Computed values

Crystal, Symmetry, Case, Method, Remark, Result, experimental value
S, C2/c, at a pressure of 6 GPa, PET-OMAD-S+D3(BJ) (machine-learned potential), doubtful: it relaxed to a cell whose proportions differ from the given one's by over 8%, mean atomic volume 18.0 Å^3/atom, "S (Fddd) at ambient pressure: volume = 26.15 Å³/atom (293 K, diffraction)"
Mo3S6Se2W, Imm2, [001]–[100] shear strain: +3.6%, rev-vdW-DF2, doubtful, average electron effective mass 0.67 mₑ, -
AgCu, P21/m, -, EAM (force field), -, lowest Γ-point phonon frequency excluding acoustic modes (imaginary reported as negative) 54.52 cm⁻¹, -
In3PdRh2Y3, P-62m, -, WC, -, N(E) within ~0.2 eV of E_F 0.609 states/eV per atom, -